First-principles data

Calculations on MnIn3P4 (I-42m) with DFT (r2SCAN) yield a volume per atom of 24 A^3/atom.

Calculations on Ca6 Cd1 Ni1 Sn1 (Immm) with DFT (r2SCAN) yield a volume per atom of 30 A^3/atom.

With r2SCAN+U, we obtain for Sr3CrSbO7 (I4mm) a volume per atom of 13 A^3/atom.

With DFT (r2SCAN), we obtain for Be4 Fe1 Ti1 (P-6m2) (nonmagnetic calculation) a volume per atom of 10 A^3/atom.

With HSEsol, we obtain for K1 Na1 Rb1 Sb1 (P-3m1) a volume per atom of 38 A^3/atom.

With DFT (r2SCAN), we obtain for Cs2 F6 Ga1 Rb1 (Fm-3m) a volume per atom of 19 A^3/atom.

Calculations on As4 Ge2 Ru7 Sc4 (Fmm2) with DFT (r2SCAN) yield a volume per atom of 16 A^3/atom.

Calculations on F5 Li4 Na1 (I4/mmm) with DFT (r2SCAN) yield a volume per atom of 9 A^3/atom.

Calculations on CsMgH3 (R-3m) with DFT (r2SCAN) yield a volume per atom of 16 A^3/atom.

With DFT (r2SCAN), we obtain for rock-salt PbSe a volume per atom of 29 A^3/atom. When PbSe (Fm-3m) is measured, the volume is 28.67 Å³/atom (298 K, diffraction).

Calculations on B2 Ni1 Ta2 (P4/mbm) with DFT-PBE yield a volume per atom of 11 A^3/atom.

With r2SCAN+rVV10, we obtain for Cu1 Rb1 Te3 Th1 (Cmcm) a volume per atom of 34 A^3/atom.

Calculations on Br3 In1 O2 Tl4 (P-4m2) with r2SCAN+rVV10 yield a volume per atom of 25 A^3/atom.

Calculations on half-Heusler MgCuSb (F-43m) with DFT-PBE yield a volume per atom of 20 A^3/atom. As measured, it has a volume of 19.55 Å³/atom (diffraction).

Calculations on Co1 Na1 O4 Sn1 (P21/c) with DFT (r2SCAN) yield a volume per atom of 10 A^3/atom.

With DFT (r2SCAN), we obtain for Ag1 F4 K1 (I4/mcm) a volume per atom of 16 A^3/atom. In the lab, it shows a volume of 16.46 Å³/atom (diffraction).